Q: What does PBE0@PBE give for antimony replacing selenium (SbSe) (5-fold site) in monoclinic K$_{2}$Se$_{3}$ (potassium triselenide) (No. 9) (on 1 of 18 sublattice sites)?
A: The calculated maximum bandgap in the neighbourhood of the Fermi energy is 1.363 eV, the calculated highest occupied to lowest unoccupied eigenvalue gap is 1.363 eV, the total spin magnetic moment of the cell is 1 μ_B and the maximum local spin moment is 0.182 μ_B.

Task: estimate the DFT (PBE) result for gamma-bismuth stannate.
Answer: formation enthalpy -1.41 eV/atom

When MoSSe (P3m1) is measured, the optical gap is 1.68 eV (film, 1 layer, photoluminescence).
Q: What does PBE+D3(BJ) give for bromine replacing sulfur (BrS) in bulk Janus 2H-MoSSe (on 1 of 8 sublattice sites)?
A: The calculated maximum bandgap in the neighbourhood of the Fermi energy is 0.438 eV and the calculated highest occupied to lowest unoccupied eigenvalue gap is 0.000 eV.

Q: What does DFT (PBEsol) give for monoclinic CClLaN$_{2}$(010) (No. 11) (6.0-Å-thick slab)?
A: The ionization energy is 5.74 eV.

Q: What does PBE+D3(BJ) give for a neutral S vacancy (site 2 of 8) in HfZrSn2S8 (P3m1) (36-atom cell)?
A: The calculated maximum bandgap in the neighbourhood of the Fermi energy is 0.638 eV and the calculated highest occupied to lowest unoccupied eigenvalue gap is 0.638 eV.

Task: estimate the PET-OMat-S (machine-learned potential) result for the neutral nitrogen vacancy (VN) (next to 2 Ga and 4 Sc) in monoclinic Al$_{3}$GaN$_{8}$Sc$_{4}$ (No. 6) (32-atom cell, chemical potentials of the pure elements).
Answer: defect formation energy 3.07 eV

Experiment gives AlAs (F-43m) a band gap of 2.16 eV (298 K).
Task: estimate the PBE0 result for AlAs (aluminum arsenide).
Answer: calculated band-gap energy 2.81 eV

Q: What does revPBE give for the neutral magnesium vacancy (VMg) (site 2 of 4) in hexagonal MgS (magnesium sulfide) (No. 186) (supercell size: 48 atoms)?
A: The total spin magnetic moment of the cell is 1.996 μ_B and the maximum local spin moment is 0.297 μ_B.

Q: What does DFT (PBEsol) give for a (001) film of Cu3Al2 (about 10 Å thick ({103} on the underlying tetragonal axes))?
A: The mean density of states in a window of roughly ±0.2 eV centred on E$_{F}$ is 0.319 states/eV per atom.

Q: What does HSE06 hybrid DFT give for an atomically thin sheet of Sb$_{2}$SeTe$_{2}$ (with +1.2% equibiaxial strain applied in the sheet plane)?
A: The calculated maximum bandgap in the neighbourhood of the Fermi energy is 0.960 eV and the calculated highest occupied to lowest unoccupied eigenvalue gap is 0.960 eV.

Task: estimate the DFT (PBEsol) result for a (110) surface slab of Al$_{2}$CoCu (thickness ≈ 10 Å, In substituted for the outermost Al).
Answer: mean density of states in a window of roughly ±0.2 eV centred on E$_{F}$ 0.532 states/eV per atom

Task: estimate the rigid-ion Morse (force field) result for trigonal BaO$_{9}$Sr$_{2}$Ti$_{3}$ (No. 164).
Answer: volume 12.3 Å³ per atom

Q: What does DFT (PBE) give for a neutral Co-on-Hg antisite in Y3Hf3CoHg2 (Amm2) (27-atom cell, from the pure elements) (remark: doubtful: it includes the strain energy of another functional's geometry)?
A: The defect formation energy is 0.37 eV.

Task: estimate the DFT (PBE) result for Fe substituting for Ni in NbNiSi (F-43m) (1 in 8) (remark: doubtful).
Answer: mean density of states in a window of roughly ±0.4 eV centred on E$_{F}$ 0.696 states/eV per atom

Q: What does DFT (PBEsol) give for tetragonal FeRuV$_{2}$(110) (No. 123) (6.2-Å-thick slab)?
A: The workfunction is 4.76 eV.

Task: estimate the optB88-vdW result for orthorhombic nickel germanide(010) (6.9-Å-thick slab).
Answer: mean density of states in a window of roughly ±0.4 eV centred on E$_{F}$ 0.524 states/eV per atom

Q: What does optB88-vdW give for an atomically thin sheet of MoS$_{2}$Te$_{2}$W?
A: The workfunction is 5.08 eV.

Q: What does r2SCAN meta-GGA give for monoclinic As$_{2}$STe$_{2}$(010) (No. 8) (5.9-Å-thick slab) (remark: doubtful: it includes the strain energy of another functional's geometry)?
A: The surface energy is 0.22 J/m².

Task: estimate the PET-OMat-S+D3(BJ) (machine-learned potential) result for hexagonal C$_{2}$SiTi (No. 186) (remark: without LO-TO splitting).
Answer: top zone-centre optical mode 801 cm^-1

Q: What does r2SCAN meta-GGA give for TlAlPAs (P3m1)?
A: The unit-cell edge length a is 4.106 Å, the lattice parameter c is 6.844 Å, the ρ$_{calc}$ is 5.604 g/cm3, the nearest-neighbor distance averaged over all atoms is 2.494 Å and the mean nearest-neighbour (NN) distance of arsenic for a coordination number of 4 is 2.579 Å.

Task: estimate the DFT-LDA result for alpha-cristobalite-like carbon dioxide(001) (8.5-Å-thick slab).
Answer: ionization energy 9.44 eV

Task: estimate the DFT (PBEsol) result for the neutral copper vacancy (VCu) (site 2 of 4) in trigonal AuCu$_{2}$I$_{3}$ (No. 156) (supercell size: 36 atoms).
Answer: mean outward NN displacement Δr around the defect -0.082 Å and displacement d$_{max}$ of the most displaced host atom 0.845 Å

Task: estimate the DFT (PBEsol) result for rhombohedral AlO$_{6}$ScY$_{2}$ (No. 148).
Answer: compression modulus 155 GPa

Q: What does DFT-LDA give for the (111) surface of K2S (Fm-3m) (16.6 Å film)?
A: The nearest-neighbor distance averaged over all atoms is 3.106 Å, the geometric slab thickness excluding atomic radii is 14.55 Å and the shortest interatomic distance is 3.100 Å.